Simulation summary

Formula & Symmetry & Case & Functional & Remark & Result & experimental value \\
\hline
Zn4Se2STe & Pm & - & BEEF-vdW & doubtful: it relaxed to a cell whose proportions differ from the given one's by over 8% & hole mass (harmonic mean over directions) 0.506 m_e; shear modulus (Hill average) 9.87 GPa; Young's modulus (Hill average) 23.69 GPa; highest zone-centre vibration of the computed cell 277.3 cm⁻¹; energy of mixing from Zn4Se3Te and Zn4S3Te in the Pmm2 structure 3.012 meV/atom; Poisson's ratio (Hill average) 0.200 & - \\
monoclinic InSbV$_2$O$_8$ & P2, #3 & on the lattice of BiSbV2O8 & PET-MAD-S 1.6 (machine-learned potential) & without LO-TO splitting & highest zone-center phonon frequency 908 cm⁻¹ & - \\
hexagonal HgKSb & P6$_3$/mmc, #194 & - & DFT (r2SCAN) & - & density 5.772 g/cm³; mean distance to the nearest neighbour 3.127 Å; lattice constant a 4.839 Å; lattice constant c 10.26 Å; mean distance from the Hg site to its 3 nearest neighbours 2.794 Å & a = 4.78, c = 10.22 Å (powder diffraction) \\
monoclinic ZrCu$_2$S$_3$ & C2/m, #12 & - & HISS+SOC & - & calculated band gap 1.89 eV & - \\
rutile SnO2 & P42/mnm & -2% biaxial strain in the (110) plane & DFT (PBEsol) & - & lowest optical phonon at the zone centre (negative if imaginary) 63.68 cm⁻¹; mean lattice thermal conductivity at 300 K 35.26 W/(m K); lattice thermal conductivity across the c axis at 300 K 29.87 W/(m K); lattice thermal conductivity along the c axis at 300 K 46.05 W/(m K); mean lattice thermal conductivity at 300 K with a single isotope of each element 37.00 W/(m K) & unstrained SnO2 (P42/mnm): thermal conductivity = 0.295 W/(cm K) (ceramic, 314.6 K, 98 wt% SnO2, bulk density 6.62 g/cm3), thermal conductivity = 98 W/(m K) (along c, 300 K); unstrained SnO2 (rutile, P42/mnm): thermal conductivity = 55 W/(m K) (in the basal plane) \\
orthorhombic CoTeI & Pmmn, #59 & +0.8% uniaxial strain along [100] & r2SCAN+rVV10 & - & density of states within about 0.2 eV of the Fermi level 0.337 states/eV per atom; energy relative to the unstrained cell 0.599 meV/atom; uniaxial stress, positive in tension 0.932 GPa & - \\
tetragonal ordered Mg$_{0.5}$Cd$_{0.25}$Zn$_{0.25}$O & P$\bar{4}$2m, #111 & - & hybrid DFT (HSE06) & - & calculated smallest direct gap 3.008 eV & - \\
cubic InMgSrK & F$\bar{4}$3m, #216 & - & BEEF-vdW & - & formation energy 0.00 eV per atom & - \\
trigonal B$_4$P$_3$Sb & P3m1, #156 & -0.5% uniaxial strain along [1-100] & DFT (r2SCAN) & without LO-TO splitting & highest zone-center phonon frequency 802 cm⁻¹ & - \\
monoclinic Sn$_4$Au$_3$ & C2/m, #12 & - & SevenNet-l3i5 (machine-learned potential) & - & formation energy -0.16 eV per atom & - \\
tetragonal ordered Cs$_{1.5}$Rb$_{0.5}$Te & P$\bar{4}$m2, #115 & - & DFT (r2SCAN) & - & calculated smallest direct gap 2.189 eV & - \\
monoclinic Mg$_2$BN$_2$Br & C2/c, #15 & at 4 GPa & B3LYP & - & calculated smallest direct gap 5.748 eV & - \\
Ba2Ca4SeS5 & C2/m & - & GW (G0W0@r2SCAN) & - & calculated band gap 3.93 eV & - \\
tetragonal AuNiY$_2$C & P4/mmm, #123 & - & optB86b-vdW & - & density of states within about 0.2 eV of the Fermi level 0.653 states/eV per atom & - \\
monoclinic AuAsSe & Cm, #8 & - & DFT (LDA) & - & density of states within about 0.2 eV of the Fermi level 0.346 states/eV per atom & - \\
monoclinic SrSeF$_6$ & C2/m, #12 & - & DFT (r2SCAN) & - & mean electron effective mass 1.32 electron masses & - \\
PdCuAl2 & P4/mmm & - & SCAN+rVV10 & - & density of states within about 0.2 eV of the Fermi level 0.191 states/eV per atom; mean Fermi velocity 11.84 10⁵ m/s & - \\
tetragonal Sc$_2$BaKO$_6$ & P4/mmm, #123 & - & DFT (PBEsol) & without LO-TO splitting & highest zone-center phonon frequency 569 cm⁻¹ & - \\
orthorhombic B$_2$NP & Pmn2$_1$, #31 & at 6 GPa & DFT (r2SCAN) & - & longest distance from N to its first shell of neighbours 1.705 Å; change in volume -2.483 % & - \\
orthorhombic AlMo$_2$W & Ama2, #40 & - & PET-MAD-S 1.6 (machine-learned potential) & - & formation energy -0.18 eV per atom & - \\
tetragonal HgBeMg$_2$Te$_4$ & P$\bar{4}$2m, #111 & - & DFT (LDA) & doubtful & mean electron effective mass 0.11 electron masses & - \\
tetragonal IrO$_2$ & P4$_2$/mnm, #136 & -2% uniaxial strain along [100] & PET-OMAD-S (machine-learned potential) & without LO-TO splitting & highest zone-center phonon frequency 774 cm⁻¹ & unstrained IrO2 (rutile, P42/mnm): highest zone-centre phonon = 752 cm⁻¹ (A1g, highest of Raman-active modes only, Raman scattering) \\
rhombohedral ordered In$_{0.5}$Al$_{0.5}$P$_{0.5}$Sb$_{0.5}$ & R3m, #160 & +2.4% uniaxial strain along [1-100] & DFT (PBEsol) & doubtful: differences from other cells or methods may come from unequal k-meshes, smearings or other settings; without LO-TO splitting & highest zone-center phonon frequency 418 cm⁻¹ & - \\
monoclinic NiSiS$_3$ & C2/m, #12 & - & r2SCAN+rVV10 & - & lowest optical phonon at the zone centre (negative if imaginary) 53.30 cm⁻¹ & - \\
Ga3NAs2 & P3m1 & +1.2% biaxial strain in the (10-10) plane & DFT (r2SCAN) & - & density of states within about 0.2 eV of the Fermi level 0.082 states/eV per atom; energy relative to the unstrained cell 2.555 meV/atom; mean in-plane stress, positive in tension 1.823 GPa & - \\
orthorhombic Rh$_2$Ta & Cmcm, #63 & - & DFT (PBEsol) & - & density of states within about 0.2 eV of the Fermi level 0.805 states/eV per atom; Drude plasma energy (mean over directions) 3.979 eV; resistivity times mean free path, ρλ (mean over directions) 11.90 10⁻¹⁶ Ω m² & - \\
cubic IrScMgSi & F$\bar{4}$3m, #216 & - & MACE-MPA-0 (machine-learned potential) & - & elastic constant C11 154.4 GPa; elastic constant C12 159.6 GPa; elastic constant C44 40.51 GPa & - \\
monoclinic Ga$_4$PN$_3$ & Cm, #8 & - & PET-OMAD-S (machine-learned potential) & - & volume 13.4 Å³ per atom & - \\
EuMn2Sb2 & P-3m1 & - & hybrid DFT (HSE06) & not the ground state; doubtful & formation energy -0.69 eV per atom & - \\
CsAcSeTe & R3m & -0.8% uniaxial strain along [0001] & hybrid DFT (HSE06) & - & lattice constant a 4.761 Å; lattice constant c 25.86 Å; density 5.560 g/cm³; mean distance to the nearest neighbour 3.348 Å; shortest distance from Te to its first shell of neighbours 3.336 Å; longest distance from Te to its first shell of neighbours 3.336 Å & - \\
tetragonal Cu$_2$Al$_3$Mo & P4/mmm, #123 & - & DFT (r2SCAN) & - & Drude plasma energy (mean over directions) 6.346 eV; Drude plasma energy (in the basal plane) 6.128 eV; Drude plasma energy (along c) 6.763 eV; resistivity times mean free path, ρλ (mean over directions) 8.298 10⁻¹⁶ Ω m²; resistivity times mean free path, ρλ (in the basal plane) 8.813 10⁻¹⁶ Ω m²; resistivity times mean free path, ρλ (along c) 7.430 10⁻¹⁶ Ω m² & - \\
Cd2Zn5S4Se3 & R3m & - & DFT (r2SCAN) & - & calculated band gap 1.19 eV & - \\